DFT results

Crystal  Space group  System  Theory  Remark  Result  experimental value
HgPt4Te3  P63/mmc  -  r2SCAN meta-GGA  -  ρ 11.68 g/cm³; energy of cohesion 4.00 eV/atom; density of states at the Fermi energy 0.28 per eV per atom  -
Li3Ba3YSc2O9  C2221  -  r2SCAN+rVV10  -  rigidity modulus 65 GPa; tensile modulus 163 GPa  -
YPd5Hg2  I4/mmm  -  DFT-LDA  -  ΔH_f -0.54 eV/atom  -
Y2Hf3CN4  R-3m  (10-110) surface  r2SCAN meta-GGA  on (1 0 −1 10), N next to Y, H to N  energy of dissociatively adsorbed NH3 with adjacent fragments, using the r²SCAN functional -1.00 eV  -
AlSbSe4  I222  -  r2SCAN+rVV10  -  ρ 4.15 g/cm³; energy relative to competing phases 134 meV/atom; energy of cohesion 3.29 eV/atom  -
Zr  Cmcm  -  r2SCAN meta-GGA  -  atomic volume 23.2 Å³/atom  Zr (Im-3m): volume 23.72 Å³/atom (diffraction)
Tm5In3  P63/mcm  -  r2SCAN meta-GGA  -  elongation of the Wulff shape 1; equilibrium morphology flatness 1.19; area fraction of the dominant facet family in the Wulff shape 25 %; mean specific surface energy of the Wulff polyhedron 1.15 J/m²; sphericity of the Wulff shape 0.97; {0001} Wulff area fraction 1 %  -
KSr7Bi3Te3  R3  -  r2SCAN+rVV10  -  atomic volume 36.3 Å³/atom  -
Mg2CdS3  P3m1  -  r2SCAN+U, scaled to measurement  -  r²SCAN+U emission energy E_em of Mn²⁺ 1.86 eV  -
BaCuGa  C2/m  -  r2SCAN meta-GGA  -  ΔH_f -0.31 eV/atom  -
ThZr5GeN2Te  Pmmn  -  r2SCAN meta-GGA  -  ΔH_f -1.15 eV/atom  -
Ni8O7  R-3m  -  r2SCAN meta-GGA  -  magnetic moment 0.00 Bohr magnetons per atom  -
Hf3Cu2Ga  Fd-3m  N in an interstitial position  r2SCAN meta-GGA  -  M_tot(host cell + one N atom) − M_tot(host cell) 0.00 μB  -
Mn2IrAu  P4/nmm  -  r2SCAN meta-GGA  with spin-orbit coupling  energy relative to competing phases 52 meV/atom  -
CaTb3Y12N16  Im-3m  -  r2SCAN meta-GGA  -  ρ 6.36 g/cm³; energy relative to competing phases 17 meV/atom; density of states at the Fermi energy 0.19 per eV per atom  -
ferroelectric LiNbO3  R3c  -  HSE06 hybrid DFT  -  calculated min. direct gap 5.10 eV; calculated energy gap including spin-orbit interaction 4.99 eV  smallest direct gap 4.12 eV (optical absorption), band gap 4.0 eV (approximate)
LaCoO3  P21/m  -  r2SCAN meta-GGA  -  calculated energy band gap 1.73 eV  LaCoO3 (R-3c): band gap 0.3 eV
ZnTiSiO5  Cc  -  r2SCAN meta-GGA  -  atomic volume 9.4 Å³/atom  -
Ta6W5Hg2(0 0 1) surface  I4/mmm  -  r2SCAN meta-GGA  -  work function Φ 4.36 eV  -
MgHgTe2  P-4m2  -  r2SCAN+rVV10  -  atomic volume 34.0 Å³/atom  -
CsBaBi2Nb3O12  Cm  -  r2SCAN meta-GGA  -  magnetic moment 0.00 Bohr magnetons per atom  -
Ta2CS2  P-3c1  -  r2SCAN+rVV10  -  magnetic moment 0.00 Bohr magnetons per atom  -
Hf5Sn7O24  P1  -  r2SCAN+rVV10  -  compression modulus 199 GPa  -
Ca2Pd6B  Fm-3m  -  r2SCAN meta-GGA  -  rigidity modulus 48.5 GPa; tensile modulus 129 GPa  -